Sr5(PO4)3Br (P63/m): theory against experiment

### Volume
| source | value | notes |
|---|---|---|
| r2SCAN | 14.83 Å³/atom | calculated |
| lab | 14.79 Å³/atom | 293 K, diffraction |